| Formula | Symmetry | Case | Functional | Remark | Result | experimental value |
|---|---|---|---|---|---|---|
| niobium nitride | I4$_1$md | (110)-oriented surface, 5.1 Å thick layer | BLYP | - | VBM depth below vacuum 2.36 eV | - |
| ordered Sn$_{0.25}$Si$_{0.75}$ | P3m1 | (11-20)-oriented surface, 8.0 Å layer with hydrogen surface passivation | DFT (PBEsol) | - | E$_{vac}$ − E$_{CBM}$ 3.30 eV | - |
| bridgmanite (magnesium metasilicate) | - | - | DFT-LDA | - | lattice parameter a 4.909 angstrom; lattice constant b 6.863 angstrom; lattice parameter c 4.748 angstrom | a = 4.929, b = 6.9, c = 4.779 Å (diffraction, on the paper's own axes) |
| titanium orthosilicate | Cmmm | F on the O site (next to 1 Si and 2 Ti), 6.25% F-doped | DFT (PBEsol) | doubtful | net spin magnetisation per cell 1 μB; maximum atom-resolved spin moment 0.234 μB | - |